{"formula": "rhombohedral Bi₂Se₃", "xc": "r2SCAN0", "Debye temperature θD [K]": 153, "experimental value": "Debye temperature 182 K (calorimetric, low-temperature specific heat)"}
{"formula": "B1 NaF", "xc": "PBE0", "Debye temperature θD [K]": 485, "experimental value": "Debye temperature 492 K (NaCl structure, from elastic constants, near 0 K)"}
{"formula": "LaCoGe₃", "sg": "I4mm", "xc": "HSEsol", "Debye temperature θD [K]": 380}
{"formula": "EuAuSb", "sg": "P6₃/mmc", "xc": "HSEsol", "Debye temperature θD [K]": 207}
{"formula": "NbFeSb half-Heusler", "xc": "HSE06+D3", "Debye temperature θD [K]": 442, "experimental value": "Debye temperature 375 K (polycrystal, calorimetric, C/T vs T² fit below 11 K)"}
{"formula": "α-Bi₂O₃", "sg": "P2₁/c", "xc": "r2SCANh", "Debye temperature θD [K]": 234, "experimental value": "Debye temperature 316 K (α)"}
{"formula": "L12 HfRh₃", "xc": "HSE06+D3", "Debye temperature θD [K]": 454, "experimental value": "Debye temperature 400 K (calorimetric, annealed 3 h at 1700 C)"}
{"formula": "cubic Laves phase ZrZn₂", "xc": "HSEsol", "Debye temperature θD [K]": 416, "experimental value": "Debye temperature 327 K (cubic Laves phase, MgCu2 type, polycrystal, calorimetric, at 0 K, zero field)"}
{"formula": "chalcopyrite AgGaS₂", "sg": "I-42d", "xc": "B3LYP", "Debye temperature θD [K]": 270, "experimental value": "Debye temperature 255 K (T -> 0 K)"}
{"formula": "EuIn₂As₂", "sg": "P6₃/mmc", "xc": "HSE", "Debye temperature θD [K]": 254}
{"formula": "D88 Zr₅Si₃", "xc": "r2SCANh", "Debye temperature θD [K]": 489, "experimental value": "Debye temperature 434 K (calorimetric, low-temperature specific heat)"}